We ran DFT (r2SCAN) on Ti3CN2 (P-3m1) and found that its volume is 9.7 Å³ per atom.
We ran DFT (r2SCAN) on RaGe6N8 (Imm2) and found that its bulk modulus is 134 GPa.
When the (110) face of InTeS (P21/c) is calculated with r2SCAN+rVV10, the surface energy is 0.32 J/m².
When the (0001) surface of Co4Ni3 (P63/m) is calculated with r2SCAN+rVV10, the work function is 5.05 eV.
We ran DFT (r2SCAN) on ordered Sr0.5Ca0.5P (P-62m) and found that its bulk modulus is 51 GPa.
We ran a calculation of effective masses (r2SCAN on HSE06's structure, without spin-orbit coupling) on monoclinic Ga2S3 (Cc) and found that its holes' distance to the next band at their edge is 0.74 eV.
We ran r2SCAN+rVV10 on TmRhO3 (Pnma) (remark: 4f moments left out) and found that its net moment is 0.00 μB per atom.
We ran DFT (r2SCAN) on Na6OTe2 (P-3m1) and found that its shear modulus is 17 GPa and its Young's modulus is 42 GPa.
We ran r2SCAN+DMFT at 600 K with a fixed double counting on Mn8Ir (I4/mmm) and found that its resistivity's change with a tenth of the assumed scattering rate is 3 %, its paramagnet's power factor at 600 K by DMFT is 0.0 μW/(cm K²) and its paramagnet's electronic thermal conductivity at 600 K by DMFT is 10.2 W/(m K).
When ZnBeTe2 (P-4m2) (temperature: 900, carriers: electrons, doping: 19) is calculated with DFT (r2SCAN), the share of polar phonons in the pure crystal's scattering of electrons at 900 K is 92 %, the rate at which polar phonons scatter electrons in the pure crystal at 900 K is 103.0 per ps, the conductivity with 10¹⁹ electrons per cm³ at 900 K by AMSET is 48 S/cm, the electrons' deformation potential is 2.0 eV and the electronic permittivity, as AMSET was given it is 7.4.
We ran DFT (r2SCAN) on the (11-21) surface of ScPdGe (P-62m) and found that its surface energy is 1.38 J/m².
When the (010) face of As16S17 (P1) is calculated with r2SCAN+rVV10, the surface energy is 0.15 J/m².
We ran Boltzmann equation in the hybrid HSE06 on Ca5V3O13 (P63/m) and found that its share of the lattice thermal conductivity that is tunnelling between modes at 300 K by the Boltzmann equation in HSE06 is 33.00 % and its mean width of the phonons, as a share of their frequency, at 300 K by the Boltzmann equation in HSE06 is 3.60 %.
When the (10-10) surface of wurtzite ZnTe (P63mc) is calculated with r2SCAN+rVV10, the surface energy is 0.40 J/m². In the lab, ZnTe (F-43m) shows a surface energy of 0.56 J/m² ((110) face, fracture energy, fracture experiments).
When AlSb (F-43m) is calculated with hybrid DFT (HSE06), the lattice thermal conductivity in its best direction at 300 K by the Boltzmann equation in HSE06 is 60.69 W/(m K).
We ran DFT (r2SCAN) on the (311) face of Li5Mg2Ag5 (C2/m) and found that its surface energy is 0.74 J/m².
We ran HSE06 with spin-orbit coupling where it matters, at 300 K on Li2NiO3 (C2/m) and found that its density-of-states mass of the holes in HSE06 is 8.40 mₑ.
We ran DFT (r2SCAN) on the (100) face of Ca3Ir4Ge4 (I-43m) and found that its surface energy is 1.36 J/m².
We ran HSE06+D3 on SbAsSe3 (Pnma) and found that its theoretical least direct gap is 0.91 eV, its density is 5.97 g/cm³ and its energy above competing phases is 10 meV/atom.
When Ti3Mn (Fm-3m) (double counting: fixed, bands: r2scan, kelvin: 600) is calculated with r2SCAN+DMFT at 600 K with a fixed double counting (remark: with mostly assumed scattering), the paramagnet's electronic thermal conductivity at 600 K by DMFT is 39.6 W/(m K).
When LaMoO4 (P21/c) is calculated with DFT (r2SCAN), the shear modulus is 23 GPa and the Young's modulus is 61 GPa.
When stannite Cu2CdSnS4 (I-42m) is calculated with DFT (r2SCAN), the bulk modulus is 72 GPa.
When the (201) face of NbFe3Ni12 (P4/mmm) is calculated with DFT (r2SCAN), the surface energy is 2.66 J/m².
We ran DD-RSH-CAM with spin-orbit coupling on scheelite-type lutetium orthovanadate (I41/a) and found that its theoretical band gap is 5.36 eV. In the lab, LuVO4 (I41/amd) shows an optical gap of 3.76 eV (at an unstated temperature, by optical absorption, on a single crystal).